Calculated properties

SCAN predicts that NiAs-type CrSb (space group P63/mmc) (spins alternating (0001) planes) has a magnetization M of 0.0 μB/atom.
LDA predicts that Pb2TiVS6 (space group Pmm2) (-0.8% biaxial strain in the (001) plane) has a maximum first-shell V–neighbour separation r_max of 2.058 angstrom and a lattice strain perpendicular to the (001) planes of 2.706 %.
PBE gives PtReS3Se (space group P3m1) (remark: doubtful: it includes the strain energy of another functional's geometry) a formation energy of -0.1 eV/atom.
r2SCAN predicts that TaNbN2 (space group C2/m) (at 6 GPa) has a cell volume per atom of 11 Å³ per atom.
LDA predicts that InGa (space group R-3m, no. 166) has a formation energy of 0.1 eV/atom.
PET-OMAD-S (machine-learned potential) gives Sn2SiGe3 (space group Cm, no. 8) (uniaxially strained by +0.5% along [010]) a cell volume per atom of 26 Å³ per atom.
SevenNet-l3i5 (machine-learned potential) gives MnVO3 (space group R3c, no. 161) a cell volume per atom of 11 Å³ per atom.
mBJ gives Mg2ZnO3 (space group P3m1) (-1.6% biaxial strain in the (0001) plane) a mh* (harmonic average over directions) of 1.450 m_e.
PBE gives MgZnO2 (space group P-4m2) an effective mass of electrons of 0.26 m_e.
PET-MAD-S 1.6 (machine-learned potential) predicts that cubic SrNbO3 has a cell volume per atom of 13 Å³ per atom. Experimentally, SrNbO3 (Pnma) has a volume of 13.07 Å³/atom (diffraction).
PBE predicts that ZnMnS2 (space group P3m1) has a magnetization M of 1.2 μB/atom.
PBE gives Sn3SiO8 (space group Immm, no. 71) ((001) plane strained biaxially by +2.25%) an effective mass of electrons of 0.19 m_e.
r2SCAN predicts that stannite Cu2HgSiTe4 (uniaxial ε_[110] = +1.5%, ε⊥ = 0) has a ΔE vs. the undeformed cell of 1.631 meV atom⁻¹ and a σ (uniaxial, tension positive) of 1.136 GPa.
revPBE gives tetragonal HfO2 ((110) plane strained biaxially by +3%) a cell volume per atom of 12 Å³ per atom. In the lab, unstrained HfO2 (P21/c) shows a volume of 11.53 Å³/atom (diffraction).
r2SCAN gives HfZrTi2Se8 (space group C222, no. 21) a formation energy of -1.2 eV/atom.
PBEsol gives marcasite FeS2 (space group Pnnm) (-1% biaxial strain in the (001) plane) an effective mass of electrons of 1.47 m_e.
LDA gives stannite-type Cu2ZnSnS4 (uniaxially strained by +1.6% along [001]) a ΔE vs. the undeformed cell of 0.999 meV atom⁻¹ and a σ (uniaxial, tension positive) of 1.041 GPa.
PET-MAD-S 1.6 (machine-learned potential) predicts that Pb2SSe (space group R-3m, no. 166) ((0001) plane strained biaxially by -1.5%) has a ΔE vs. the undeformed cell of 2.588 meV atom⁻¹ and a mean in-plane stress (negative in compression) of -0.995 GPa.
PBE predicts that Hg3PO4I (space group P213) has a cell volume per atom of 17 Å³ per atom.
SevenNet-0 (machine-learned potential) gives Ba2ZrPbO6 (space group P4/mmm) a formation energy of -2.5 eV/atom.
PBEsol gives HfNbCN (space group P4/mmm, no. 123) a B0 of 302 GPa.
PBE predicts that MnNiAgGe (space group F-43m, no. 216) (remark: doubtful: it includes the strain energy of another functional's geometry) has a formation energy of 0.1 eV/atom.
LDA (VWN) predicts that Cu2NiSn (space group Pm, no. 6) has a density of electronic states g(E) within roughly 0.2 eV on either side of the Fermi level of 0.434 states/eV per atom.
rSCAN gives a free-standing 2D crystal of GaS a computed energy gap of 2.8 eV.
LDA predicts that LaNiGa2 (space group Cmmm, no. 65) (at 6 gigapascals) has a density of electronic states g(E) within roughly 0.2 eV on either side of the Fermi level of 0.688 states/eV per atom.
PBEsol predicts that NbTi3Si3Ge (space group Pm, no. 6) has a cell volume per atom of 15 Å³ per atom.
PET-OMat-S (machine-learned potential) predicts that Pb5STe4 (space group I4/mmm, no. 139) has a frequency of the lowest Γ-point optical mode (negative values denote imaginary frequencies) of -83.79 cm⁻¹.
BLYP predicts that LiBeP (space group P4/nmm, no. 129) has a cell volume per atom of 13 Å³ per atom. As measured, it has a volume of 13.15 Å³/atom (diffraction).
SevenNet-l3i5 (machine-learned potential) predicts that TiW2NbCo8 (space group P3m1, no. 156) (remark: without LO-TO splitting) has an ω_max(Γ) of 393 cm⁻¹.
WC predicts that V4GaS8 (space group F-43m, no. 216) has a density of electronic states g(E) within roughly 0.4 eV on either side of the Fermi level of 0.398 states/eV per atom, a spin polarization P close to the Fermi level of -25.46 % and a maximum local spin moment of 1.212 Bohr magnetons. Experimentally, V4GaS8 (R3m) has an ordered moment of 0.3 μB (for V, the larger of two sites' moments, at 1.5 K, by neutron diffraction, on a powder).
PET-OMAD-S+D3(BJ) (machine-learned potential) predicts that In2TeSe (space group R3m, no. 160) has a frequency of the lowest Γ-point optical mode (negative values denote imaginary frequencies) of 29.22 cm⁻¹.
vdW-DF-C09 gives Fe2PdNi (space group P4/mmm) (remark: doubtful) an average Fermi velocity of 4.831 10⁵ m/s.